Calculated properties

Task: estimate the DFT-HSE06 result for rock salt TiC.
Answer: density of states within about 0.4 eV of the Fermi level 0.101 states/eV per atom and highest zone-centre vibration of the computed cell 677.6 cm⁻¹

Task: estimate the DFT-r2SCAN result for monoclinic HgCd2Se3 [Cc, monoclinic] (-1.5% biaxial strain parallel to (001)).
Answer: volume 28.6 Å³/atom

Task: estimate the DFT-HSE06 result for tetragonal AlGaCu2Te4 [I-42m, tetragonal].
Answer: theoretical smallest direct gap 1.116 eV
As measured, AlGaCu2Te4 (alloy, I-42d) has a band gap of 1.65 eV (film, optical absorption).

Q: What does HISS give for tetragonal PbZnP2 [I-42d, tetragonal] (+1% biaxial strain parallel to (001))?
A: The volume is 23.7 Å³/atom.

Q: What does N12 give for orthorhombic BeCaBaSb2 [Cmc21, orthorhombic] (at p = 2 GPa) (remark: without LO-TO splitting)?
A: The top optical phonon is 392 cm-1.

Q: What does DFT-PBEsol give for monoclinic Zn2HgMgTe3Se [Cm, monoclinic]?
A: The mean electron mass is 0.08 m_e.

Q: What does r²SCAN+D3(BJ) give for α-BeO (+2% biaxial strain parallel to (10-10))?
A: The theoretical smallest direct gap is 8.216 eV.
Experimentally, unstrained BeO (wurtzite, P63mc) has a band gap of 10.6 eV.

Task: estimate the DFT-r2SCAN result for Cs2LiInI4 [P2/m].
Answer: density 4.019 g/cm³, mean distance to the nearest neighbour 3.389 Å, lattice constant a 8.701 Å, lattice constant b 5.050 Å, lattice constant c 8.879 Å and β of the conventional cell 108.6 °

Task: estimate the DFT-HSE06 result for orthorhombic Pt2CsFr3H4 [Amm2, orthorhombic] (remark: doubtful: it includes the strain energy of another functional's geometry).
Answer: energy of mixing from Fr2PtH2 and Cs2PtH2 in the I4/mmm structure 0.555 meV/atom

Task: estimate the TASK result for Mg2Cd2HgTe5 [R3m].
Answer: theoretical smallest direct gap 1.284 eV

Q: What does MS-PBEl give for cubic PtGe [P213, cubic]?
A: The density of states within about 0.2 eV of the Fermi level is 0.327 states/eV per atom.

Q: What does PET-MAD-S 1.6 (machine-learned potential) give for MgCdHg2Te4 [Pm] (remark: without LO-TO splitting)?
A: The top optical phonon is 249 cm-1.

Task: estimate the DFT-PBEsol result for monoclinic PbSnAu2Ag2O4 [C2, monoclinic] (remark: doubtful).
Answer: static permittivity 16.0

Task: estimate the DFT-PBEsol result for rhombohedral VGa3InSb5 [R3m, rhombohedral].
Answer: theoretical band gap 0.00 eV

Task: estimate the SOGGA11 result for rhombohedral Au3Ba [R-3m, rhombohedral].
Answer: density of states within about 0.2 eV of the Fermi level 0.334 states/eV per atom

Q: What does DFT-r2SCAN give for full-Heusler SnPd2Hf (-1.6% biaxial strain parallel to (001))?
A: The density is 11.98 g/cm³, the mean distance to the nearest neighbour is 2.844 Å, the shortest distance from Hf to its first shell of neighbours is 2.844 Å, the longest distance from Hf to its first shell of neighbours is 2.844 Å and the strain normal to the (001) plane is 3.457 %.